Computed values

Formula  Symmetry  Case  Functional  Cell volume per atom [Å³ per atom]  experiment
1T-titanium(IV) telluride  -  -  rVV10  27.9  volume 26.76 Å³/atom (diffraction)
hexagonal dihafnium silicide  P6$_{3}$/mmc, hexagonal  -  DFT-PBEsol  17.8  -
orthorhombic Cd$_{4}$MgSSe$_{4}$  Imm2, orthorhombic  -  DFT-PBEsol  27.0  -
Ag2Al2SSe3  C2  -  DFT-PBEsol  23.1  -
trigonal Ni$_{3}$Sr$_{2}$  P-3m1, trigonal  -  hybrid DFT (HSE06)  25.1  -
Hf6N2O  P-31m  at 5 GPa  r2SCAN+rVV10  14.8  -
ZrSi2  Cmcm  at 6 GPa  PET-OMat-S (machine-learned potential)  16.1  ZrSi2 (Cmcm) at ambient pressure: volume 16.71 Å³/atom (diffraction)
orthorhombic NiV  Cmmm, orthorhombic  -  DFT (r2SCAN)  11.7  -
orthorhombic GaZn$_{2}$Ti$_{3}$  Cmmm, orthorhombic  -  SOGGA  14.8  -
monoclinic Y$_{2}$SrF$_{8}$  C2/m, monoclinic  [001] axis strained uniaxially by -1%  rev-vdW-DF2  13.3  -
calcite-type magnesium carbonate  -  -  r2SCAN+D4  9.2  volume 9.31 Å³/atom (297 K, diffraction)
rhombohedral NiBaBr$_{6}$  R-3m, rhombohedral  -  PET-MAD-S 1.6 (machine-learned potential)  28.9  -
BaAg2Br8  I422  -  optB88-vdW  32.9  -
monoclinic Cu$_{2}$Y$_{2}$Mg$_{2}$As$_{3}$P  Cm, monoclinic  -  hybrid DFT (HSE06)  20.3  -
trigonal VNbHfN$_{3}$  P312, trigonal  -  PET-OMat-S (machine-learned potential)  10.8  -
rhombohedral Ga$_{4}$PSb$_{3}$  R3m, rhombohedral  -  PET-MAD-S 1.6 (machine-learned potential)  26.7  -